How well do first-principles methods describe C26H12Cl4GaS14 (P21/m)?

### Volume
| source | value | notes |
|---|---|---|
| rVV10 | 15.21 Å³/atom | calculated |
| r2SCAN+D3(BJ) | 15.28 Å³/atom | calculated |
| lab | 15.65 Å³/atom | 296 K, diffraction |